At the DFT (PBEsol) level, Ba2BiTaO6 (space group R-3, #148) (+2% (0001) biaxial strain) (remark: doubtful) shows a hole effective mass (harmonic mean over directions) of 0.455 mₑ.
According to rVV10, a sheet of NiCl2 has a maximum site-projected spin moment of 1.459 μB.
According to SevenNet-l3i5 (machine-learned potential), TaV2MoCN3 (space group P3m1) has a mean atomic volume of 10 Å³ per atom.
According to MEAM (force field), Co2Ni5 (space group Immm, #71) (under uniaxial strain of -1% in the [100] direction) has a strain energy per atom of 0.904 meV/atom and a uniaxial stress (tension positive) of -2.681 GPa.
At the PET-OMat-S (machine-learned potential) level, L21 Ni2ZnGe (under 6 GPa pressure) (remark: without LO-TO splitting) shows a top zone-centre optical mode of 227 cm-1.
At the DFT (PBEsol) level, pilsenite (Bi4Te3) (space group R-3m) shows a formation energy of -0.2 eV per atom.
At the DFT (r2SCAN) level, SnSiO4 (space group P2_1/c, #14) shows a calculated bandgap of 2.7 eV.
According to r²SCAN+rVV10, alpha-CdSO4 (space group Pmn21) has a mean atomic volume of 12 Å³ per atom. When it is measured, the volume is 12.12 Å³/atom (diffraction).
At the DFT (PBE) level, B1 PbS (strained +1.2% in shear between [001] and [110]) (remark: without LO-TO splitting) shows a top zone-centre optical mode of 48 cm-1. In the lab, unstrained PbS (Fm-3m) shows a highest zone-centre phonon of 65.04 cm⁻¹ (300 K, zone-centre TO phonon).
According to PBE+D3(BJ), TiSTe (space group P3m1, #156) has a mean atomic volume of 22 Å³ per atom.
According to PBE0@PBE, GaAlO3 (space group Cm, #8) (-2.4% (100) biaxial strain, out-of-plane dimension fixed) has a calculated smallest valence-to-conduction band gap at the same k-point of 6.339 eV. As measured, GaAlO3 (alloy, R-3c) has a band gap of 6.45 eV (film, XPS energy-loss onset).
According to DFT (r2SCAN), Sc5VN6 (space group P-3m1, #164) has a density of states within about 0.4 eV of the Fermi energy of 0.186 states/eV per atom.
At the DFT (r2SCAN) level, HfZr3O8 (space group P-4m2, #115) (+1.6% (001) biaxial strain, out-of-plane dimension fixed) shows a strain energy per atom of 10.14 meV/atom and an average in-plane stress (tensile positive) of 9.213 GPa.
At the PBE+D3(BJ) level, VSnSe4 (space group P2/m, #10) (under uniaxial strain of +3.6% in the [001] direction) shows a magnetization M of 0.1 μB per atom.
According to DFT (PBE), Mg3ZnO4 (space group Pmmm, #47) has a hole effective mass (harmonic mean over directions) of 1.532 mₑ.
According to PET-OMat-S (machine-learned potential), Ag6InSi (space group P4/mmm) (+0.5% biaxial strain in the (001) plane) has a strain energy per atom of 0.184 meV/atom and an average in-plane stress (tensile positive) of 0.269 GPa.
According to PET-OMat-S (machine-learned potential), MgZn2O3 (space group P3m1, #156) (-0.75% (10-10) biaxial strain) has a strain energy per atom of 0.782 meV/atom and an average in-plane stress (tensile positive) of -1.344 GPa.
According to HSE06@PBE, CaSeO4 (space group I4_1/a, #88) has a calculated bandgap of 5.6 eV.
According to DFT (r2SCAN), WC-type MoC has a min. optical phonon freq. at Γ (imag. as negative) of 514.6 cm-1.
At the hybrid DFT (HSE06) level, WMoSi4 (space group P2) (-1.5% biaxial strain in the (001) plane) shows a calculated smallest valence-to-conduction band gap at the same k-point of 1.131 eV.
According to DFT (PBE), Ru8Fe4B (space group Fd-3m, #227) has a mean atomic volume of 13 Å³ per atom.
According to optB86b-vdW, SiAl7 (space group P4/mmm) has a mean atomic volume of 16 Å³ per atom.
According to MACE-MPA-0 (machine-learned potential), NaLaTi2O6 (space group P4/mmm, #123) has a mean atomic volume of 12 Å³ per atom.
At the GLLB-SC level, Li2TaVO6 (space group R3, #146) (under uniaxial strain of +2% in the [0001] direction) shows a calculated smallest valence-to-conduction band gap at the same k-point of 3.980 eV.